Simulation summary

SrPb (space group Cmcm), c < a < b setting / GGA-PBEsol / lattice constant a: 5.031 Å / lattice constant b: 12.192 Å / lattice constant c: 4.615 Å; vs measured: a = 5.018, b = 12.23, c = 4.648 Å (diffraction, on the paper's own axes)
Sn in place of one Nb atom 4.6 Å below the Nb(110) surface / rev-vdW-DF2 / height of Sn above the clean surface's top atoms: -4.54 Å / displacement of Sn from the lattice site: 0.04 Å / distance from Sn to the nearest Nb: 2.92 Å / Bader charge of Sn: -0.73 e / largest displacement of a host atom: 0.12 Å
amorphous Si<sub>2</sub>N<sub>2</sub>O terminated with 1.7 NH<sub>2</sub>, 3.4 OH and 3.4 NH groups per nm², etch step (*NH)2(*O)Si(OH) + HF(g) + H2O(g) → (*NH)(*O)SiF(OH) + *NH2 + H2O(g) (HF breaking the Si-N back bond, with H2O as the proton's relay), reacting Si: initial d(Si-O) = 1.62, 1.66 Å, d(Si-N) = 1.70, 1.73 Å, 1.73 Å bond broken, 1.18 nm² supercell / RPBE//r2SCAN+rVV10 (remark: r2SCAN+rVV10 missed its lab check on barriers; its edge-sharing tetrahedra may be unusually reactive; one patch of a glass that a learned potential made; one site of one small amorphous model; the surface is metastable, as it has a lower form) / activation barrier (from the adsorbed state): 1.47 eV / transition-state energy (relative to the separated reactants): 0.78 eV / reverse barrier (from the adsorbed products): 1.62 eV
reaction MoHCp(CO)3(g) + 1/12 (CH3)3CNH2(g) → Mo(s) + 5/3 CH2CHCCH(g) + 1/12 CH3CN(g) + 3/2 CO2(g) / rev-vdW-DF2 (remark: this method missed its lab check, putting depositions too far uphill) / electronic reaction energy: 3.17 eV / reaction free energy with each gas at 1 bar (200 °C): 1.42 eV / reaction free energy with each gas at 1 bar (300 °C): 1.07 eV / reaction free energy with each gas at 1 bar (400 °C): 0.72 eV
indium zinc oxide (amorphous, 1 In per 3 Zn), O atom (neighbours Zn at 1.94 Å (which has 4 O), Zn at 1.97 Å (4 O), Zn at 2.00 Å (4 O), In at 2.21 Å (4 O); 2.72 Å from the defect) at an O vacancy (charge +1; the missing O was bonded to 2 In and 2 Zn; nearest metals In at 1.8 Å, Zn at 2.3 Å, In at 2.6 Å, Zn at 3.2 Å and Zn at 3.3 Å) / LAK on r2SCAN geometries (remark: not checked against measurements; a learned potential made the glass; it may ionize in a larger cell; this form is never the stable one in HSE06) / isotropic ¹⁷O hyperfine coupling: -61.5 MHz / principal ¹⁷O hyperfine value (smallest in size): -50.4 MHz / principal ¹⁷O hyperfine value (middle in size): -50.8 MHz / principal ¹⁷O hyperfine value (largest in size): -83.4 MHz
reaction SiH<sub>3</sub>(NH<sub>2</sub>)(g) + e⁻ → SiH<sub>2</sub>(NH<sub>2</sub>)(g) + H⁻(g) / CCSD(T)//ωB97X-D3(BJ) (remark: not checked against measurements) / thermochemical threshold energy at 0 K: 3.14 eV
the reaction BBB* → B2* + B* on Rh(111) / RPBE//rev-vdW-DF2 / activation barrier from the adsorbed reactant: 0.62 eV
gas-phase dissociation MoEtCl4 → MoEtCl3 + Cl / r2SCAN-D4//ωB97X-D3(BJ) (remark: not checked against measurements) / bond dissociation energy at 0 K: 2.33 eV
amorphous In-Ga oxide (In:Ga = 1:2), Ga atom (neighbours O at 1.80, 1.84, 1.84 and 1.88 Å; nearest metal Ga at 2.95 Å; 2.62 Å from the defect) at interstitial H (charge 0; as H on metal; nearest metals Ga at 2.1 Å, Ga at 2.5 Å, In at 2.5 Å, Ga at 2.6 Å and Ga at 3.1 Å) / r²SCAN (remark: a learned potential made the glass; this method's Ga and In couplings were 30 to 70% too small in two measured radicals; the isotropic part lacks core polarization; this form is never the stable one in HSE06) / isotropic ⁶⁹Ga hyperfine coupling: -21.0 MHz / principal ⁶⁹Ga hyperfine value (smallest in size): -20.5 MHz / principal ⁶⁹Ga hyperfine value (middle in size): -21.2 MHz / principal ⁶⁹Ga hyperfine value (largest in size): -21.4 MHz
amorphous InGaZnO<sub>4</sub> generated with a cooling rate of 3 K/ps, O atom (bonded to 3 In and 1 Ga; to 2 In and 1 Ga without the defect; 3.62 Å from the defect) at an O vacancy (charge 0; the missing O was bonded to 2 Ga and 1 Zn; nearest metals Zn at 1.4 Å, Ga at 1.6 Å, Ga at 2.6 Å, Ga at 3.2 Å and Zn at 3.5 Å) / HSE06 on r2SCAN geometries (remark: such values missed their lab check; a learned potential made the glass) / quadrupole coupling C_Q of ¹⁷O: 3.95 MHz
germanium (100)-(2×1) surface, dimer dangling bonds each saturated by one H, reaction Ge-H* + HfCl4 → Ge-Cl* + HfHCl3 (ligand's swap with surface hydrogen), 1.28 nm² surface cell / ωB97M-V//r2SCAN+rVV10 (remark: not checked against measurements) / adsorption energy before reaction (negative if bound): -0.67 eV / reaction energy (from the separated reactants to the separated products): 1.25 eV / reaction energy (from the separated reactants to the adsorbed products, before desorption): 0.42 eV / desorption energy of the gaseous product: 0.84 eV
Si(100)-(2×1) with every dimer capped by one OH and one H, the OH groups aligned on one side of the row, C atom (in C4F5; bonded to 2 F and C; 1.1 Å above the adsorbate-free surface's top heavy atom) of reacted hexafluorobutadiene (split into C4F5 (on Si) and F (on Si)), surface coverage 0.85 nm⁻² / r2SCAN on r2SCAN+rVV10 geometries (remark: other products may be lower) / Bader charge of C (ground state): 0.93 e
RhSb (space group Pnma), r2SCAN-optimized geometry with lattice parameters b < a < c / PBEsol + Boltzmann transport with a constant mean free path (remark: not checked against measurements) / transverse orbital magnetoresistance Δρ/ρ (averaged over three axes, with field times mean free path at 100 T nm): 1.3 % / transverse orbital magnetoresistance Δρ/ρ (averaged over three axes, with field times mean free path at 1000 T nm): 39 % / longitudinal orbital magnetoresistance Δρ/ρ (averaged over three axes, with field times mean free path at 100 T nm): 0.61 % / longitudinal orbital magnetoresistance Δρ/ρ (averaged over three axes, with field times mean free path at 1000 T nm): 11 %
C DB backed by three Si atoms near the interface of SiO<sub>2</sub> with the polar faces of 4H-SiC, interface model 4, 1.0 Å inside 4H-SiC from interface 2, SiO<sub>2</sub>/4H-SiC on the (000-1) C face / HSE (remark: one site in one model; one charge is only metastable; this method failed its lab check) / transition level above valence band of 4H-SiC (+1/0): -0.20 eV / transition level below conduction band of 4H-SiC (+1/0): 3.33 eV / transition level above valence band of amorphous SiO2 (+1/0): 2.29 eV / transition level below conduction band of amorphous SiO2 (+1/0): 5.18 eV
gas-phase protonolysis TS for SiH<sub>2</sub>Cl<sub>2</sub> + HI → SiH<sub>2</sub>ClI + HCl, on the S = 0 spin surface / ωB97X-D3(BJ) / Si-Cl distance (breaking bond): 2.37 Å / Si-Cl Mayer bond order (breaking bond): 0.61 / H-I distance (breaking bond): 2.23 Å / H-I Mayer bond order (breaking bond): 0.21 / Si-I distance (forming bond): 2.72 Å / Si-I Mayer bond order (forming bond): 0.74
B2 RuAl (space group Pm-3m), Si on Al's site / r²SCAN (remark: not checked against measurements) / relaxation volume: -2.4 Å³ / slope of the formation energy with tensile biaxial strain in the (001) plane: 35 meV/% / slope of the formation energy with tensile strain under uniaxial stress along [100]: 12 meV/%
interstitial H near the strained-Si<sub>0.75</sub>Ge<sub>0.25</sub>/Si(001) interface (pseudomorphic), 1.3 Å into Si<sub>0.75</sub>Ge<sub>0.25</sub> from interface 1, Si coordination 2 (charge +1) and 1 (charge -1) / HSE (remark: one site in one model; its depth differs with its charge; this method missed its lab check) / effective correlation energy U (charge 0): -0.36 eV
SiClI<sub>3</sub> on Si-terminated CoSi<sub>2</sub>(111) / rev-vdW-DF2 / zero-point energy change on adsorption: 0.01 eV / net Bader charge on the adsorbate: -0.01 e / work function change on adsorption (one adsorbate per 1.12 nm²): -0.06 eV / highest harmonic wavenumber of the adsorbate: 536 cm-1
a single Cu adatom at a close-packed step, with Mg in every second site of its edge, of Cu(100) / RPBE (remark: the adatom is metastable, as it's lower once it enters or rearranges the surface; the added element's arrangement is assumed) / energy at the step's foot relative to the terrace: -0.421 eV
RuO(dmpd) adsorbed on Ru(0001), dmpd: 2,4-dimethylpentadienyl / rev-vdW-DF2 / shortest bond from adsorbate Ru to surface Ru: 2.35 Å / shortest bond from adsorbate C to surface Ru: 2.13 Å / shortest bond from adsorbate O to surface Ru: 1.99 Å / longest C-C bond length within the adsorbate: 1.51 Å / Ru-C bond length within the adsorbate: 2.07 Å / Ru-O bond length within the adsorbate: 1.84 Å
the aqueous oxidation of the Si-H bond of SiH(SiH3)2-H (a cluster model of silicon) by H2O2 with F⁻, 3 further explicit waters, etchant at 1 mol/L, its parts already together, multistep oxidation / r2SCAN-D4/SMD//B3LYP-D4 (remark: this method missed its lab check; the change with temperature is unreliable) / log10 of the Eyring rate per bond in s⁻¹ (80 °C, 1 mol/L of preassociated etchant): -0.3
surface step TiF<sub>2</sub>* + H* ⟶ TiF* + HF* on Al<sub>3</sub>Ti(110) terminated by Al / optB88-vdW//rev-vdW-DF2 (remark: the same calculation in rev-vdW-DF2 missed its lab check; the saddle is only one stage's, and another may be higher; DFT didn't follow the whole path) / activation barrier from the separately adsorbed reactants: 2.39 eV
pair of neutral Li and C atoms in vacuum, lowest state found, E(AB) − E(A) − E(B) / scalar-relativistic LDA (remark: not checked against measurements) / interaction energy (0.25 Å apart): 339.7 eV / interaction energy (0.3 Å apart): 228.8 eV / interaction energy (0.35 Å apart): 158.1 eV / interaction energy (0.4 Å apart): 111.7 eV / interaction energy (0.45 Å apart): 80.61 eV / interaction energy (0.5 Å apart): 59.49 eV
gas-phase reaction Al(tfac)3 → Al(tfac)2 + tfac, tfac: trifluoroacetylacetonato / a collision-limit estimate on ωB97M-V//PBE0-D3(BJ) (remark: not checked against measurements; the program warned about an electronic state) / log10 of an upper bound on the high-pressure rate constant in s⁻¹ (200 °C): -30.0 / log10 of an upper bound on the high-pressure rate constant in s⁻¹ (300 °C): -20.9 / log10 of an upper bound on the high-pressure rate constant in s⁻¹ (400 °C): -14.6